Computed values

We ran r²SCAN on cubic Sm2Sn2O7 (Fd-3m, no. 227) and found that its formation energy is -2.83 eV/atom. As measured, Sm2Sn2O7 (Fd-3m) has a formation enthalpy of -3059 kJ/mol (drop solution calorimetry with the oxides' enthalpies). We ran r2SCAN+rVV10 on Sc7In3 (Cmmm) and found that its formation energy is -0.39 eV/atom. When LaPaS4 (R-3m) is calculated with r2SCANh, the formation energy is -2.20 eV/atom. When SiSe (Pnma) is calculated with r2SCAN+rVV10, the formation energy is 0.03 eV/atom. We ran r2SCAN+rVV10 on rhombohedral SrAl2S4 (R-3m, no. 166) and found that its formation energy is -1.46 eV/atom. We ran r²SCAN on orthorhombic Mg3Nb2O8 (Cmce, no. 64) and found that its formation energy is -2.95 eV/atom. When tetragonal Tl2AlF5 (P4/mmm, no. 123) is calculated with r²SCAN, the formation energy is -2.92 eV/atom. When hexagonal Sr3AsP2 (P-62m, no. 189) is calculated with r2SCAN+rVV10, the formation energy is -1.26 eV/atom. When orthorhombic HfTa5Mo6 (Immm, no. 71) is calculated with r2SCAN+rVV10, the formation energy is -0.15 eV/atom. When tetragonal AgInS2 is calculated with r2SCAN+rVV10, the formation energy is -0.55 eV/atom. We ran r2SCAN+D4 on orthorhombic Ta3O7F (Cmmm, no. 65) and found that its formation energy is -3.21 eV/atom. We ran r2SCAN+rVV10 on orthorhombic PdInSn2 (Cmce, no. 64) and found that its formation energy is -0.30 eV/atom.